When monoclinic ordered GeS0.25Te0.75 [Pm] is calculated with DFT (LDA), the directionally averaged hole effective mass (harmonic mean) is 0.123 m_e.

When tetragonal BaFCl [P4/nmm] ((100) in-plane biaxial strain of -1.5%, no out-of-plane cell relaxation) is calculated with AM05, the directionally averaged hole effective mass (harmonic mean) is 1.429 m_e, the energy difference ΔE with respect to the unstrained lattice is 3.454 meV atom⁻¹ and the average in-plane normal stress (+ tensile, − compressive) is -1.643 GPa.

When monoclinic Al3AgNa2O6 [C2/m] (ordered, space group C2/m, 56% unlike pairs) is calculated with MACE-MPA-0 (machine-learned potential), the ΔH_f is -2.40 eV/atom.

When tetragonal Ag6AuPd [P4/mmm] (-1% uniaxial deformation along [001]) is calculated with DFT-r2SCAN, the average strain perpendicular to the loading direction is 0.451 %.

We ran DFT-r2SCAN on orthorhombic Al2NP [Pmn21] and found that its ΔH_f is -0.92 eV/atom.

When tetragonal Al2YLaO6 [I-42m] (-0.8% uniaxial deformation along [100]) is calculated with DFT-PBEsol, the unit-cell parameter c is 7.557 Å, the calculated density is 6.047 g/cc, the mean nearest-neighbour (NN) spacing is 1.991 Å, the shortest Y nearest-neighbour distance is 2.327 Å, the maximum first-shell bond length around yttrium is 2.632 Å and the average strain perpendicular to the loading direction is 0.181 %.

When tetragonal Al2Mo [I4/mmm] is calculated with DFT-PBE, the average volume per atom is 15.5 Å³/atom.

When rhombohedral CdMnTe2 [R3m] is calculated with DFT-PBEsol (remark: not the ground state), the maximum spin magnetic moment on a single atom is 4.260 Bohr magnetons.

When trigonal ordered Mg0.5Hg0.5Se [P3m1] (-1.5% uniaxial deformation along [1-100]) is calculated with SevenNet-l3i5 (machine-learned potential), the energy difference ΔE with respect to the unstrained lattice is 0.814 meV atom⁻¹ and the σ (uniaxial, tension positive) is -0.592 GPa.

We ran r2SCAN+rVV10 on WMo3Te8 [Imm2] and found that its ΔH_f is -0.25 eV/atom.

We ran PBEsol+D3(BJ)-ATM on LiZrNbAg [Pmm2] (+2% biaxial strain in the (100) plane) and found that its average volume per atom is 17.3 Å³/atom.

We ran DFT-PBE on rhombohedral Ga2O3 (gallium sesquioxide) [R-3c] (in the unit cell of Al2O3) and found that its mean nearest-neighbour (NN) spacing is 1.865 Å and its ⟨d⟩ from the Ga site to its 6 NNs is 1.939 Å.

When GeSiO4 [Cmmm] (-1.2% uniaxial strain along [001]) is calculated with rigid-ion Morse (force field), the energy difference ΔE with respect to the unstrained lattice is 1.743 meV atom⁻¹ and the σ (uniaxial, tension positive) is -5.285 GPa.

When trigonal Zn2AuHf3 [P-3m1] (+3% uniaxial deformation along [0001]) is calculated with DFT-PBEsol, the average volume per atom is 18.1 Å³/atom.

When sphalerite (zinc monosulfide) (at 3 GPa) is calculated with Stillinger-Weber (force field), the average volume per atom is 19.2 Å³/atom. Experimentally, ZnS (F-43m) at ambient pressure has a volume of 19.09 Å³/atom (diffraction).

We ran DFT-r2SCAN on tetragonal CrN (chromium(III) nitride) [I4/mmm] (sheared by +2.25% between the [110] and [001] axes) and found that its maximum spin magnetic moment on a single atom is 2.655 Bohr magnetons, its energy difference ΔE with respect to the unstrained lattice is 1.947 meV atom⁻¹ and its shear stress τ is 2.962 GPa. As measured, unstrained CrN (orthorhombic antiferromagnetic, Pnma) has an ordered moment of 2.36 μB (for Cr, neutron diffraction).

When Tl2Ga2SeTe3 [Fmm2] is calculated with WC, the computed energy gap is 0.18 eV.

We ran DFT-PBE on InF3 [Pm-3m] and found that its wavenumber of the lowest-lying optical phonon at the Brillouin zone centre (negative if imaginary) is 103.1 cm⁻¹.

We ran PET-OMat-S (machine-learned potential) on rhombohedral ordered Ge2.5Si0.5N4 [R-3m] (biaxially strained by -2.4% in the (0001) plane) and found that its average volume per atom is 9.5 Å³/atom.

When trigonal AlGa3N3As [P3m1] is calculated with DFT-PBE, the ΔH_f is -0.34 eV/atom.

When wurtzite boron monophosphide is calculated with DFT-PBEsol, the calculated density is 3.000 g/cc, the mean nearest-neighbour (NN) spacing is 1.953 Å, the lattice parameter a is 3.181 Å, the unit-cell parameter c is 5.277 Å and the smallest separation between any boron atom and another atom is 1.953 Å. Measurements on BP (cubic, F-43m) find a density of 2.97 g/cm³ (theoretical density).

When TiTaRuCu [P4mm] is calculated with DFT-PBE, the ΔH_f is -0.25 eV/atom.

When rhombohedral NiCo2Rb3F9 [R-3m] is calculated with PBE+U, the lattice parameter a is 6.065 Å and the unit-cell parameter c is 22.55 Å.

We ran HSE06@PBE on orthorhombic AgTe [Pnma] and found that its computed energy gap is 0.79 eV. Experiment gives it a band gap of 0.73 eV (orthorhombic).

When nitratine (nitrate of soda) [R-3c] is calculated with DFT-PBE, the wavenumber of the lowest-lying optical phonon at the Brillouin zone centre (negative if imaginary) is 66.64 cm⁻¹, the average high-frequency dielectric constant is 2.210, the polarization-averaged long-wavelength refractive index is 1.487 and the extraordinary minus ordinary refractive index is -0.225. In experiments on it, the refractive index is 1.5 (nitratine, at 589 nm, mean refractive index) and the size of the birefringence is 0.251 (soda-niter, single crystal, at 589 nm).

We ran MS2 on monoclinic InKP2S7 [C2] (biaxially strained by -1.5% in the (010) plane) and found that its computed minimum direct energy gap is 2.663 eV.

We ran MEAM (force field) on trigonal Al3Pt2 [P-3m1] (biaxially strained by -2.4% in the (0001) plane) and found that its average volume per atom is 15.8 Å³/atom.

We ran DFT-r2SCAN on CoPdSi4 [R-3m] (-2% uniaxial strain along [0001]) and found that its average strain perpendicular to the loading direction is 0.786 %.

We ran HSE06@PBE on cubic ordered Sn0.5Si0.5O2 [F-43m] and found that its computed energy gap is 4.93 eV.

We ran PET-MAD-S 1.6 (machine-learned potential) on rhombohedral elemental antimony (uniaxially strained by +1% along [11-20], zero transverse strain) and found that its energy difference ΔE with respect to the unstrained lattice is 0.796 meV atom⁻¹ and its σ (uniaxial, tension positive) is 0.799 GPa.

When TaNbC2 [P4/mmm] is calculated with DFT-r2SCAN, the compression modulus is 326 GPa.

When hexagonal Co3Cu [P-6m2] (sheared by +3.38% between the [1-100] and [0001] axes) is calculated with MEAM (force field), the energy difference ΔE with respect to the unstrained lattice is 2.694 meV atom⁻¹ and the shear stress τ is 2.255 GPa.